{"formula": "RbN3", "sg": "I4/mcm", "case": "on the lattice of CsN3", "xc": "HISS+SOC", "computed direct band gap [eV]": 5.730}
{"formula": "Sr2P2O7", "sg": "C2/m, #12", "xc": "r2SCAN+D3(BJ)", "atomic volume [Å^3/atom]": 14.6, "experiment": "Sr2P2O7 (Pna21): volume = 14.42 Å³/atom (diffraction)"}